Benchmark for Cu2C5NH4SCl (Pc)

Volume. In the lab it is 12.55 Å³/atom (298 K, diffraction). Calculations give 12.39 Å³/atom with r²SCAN.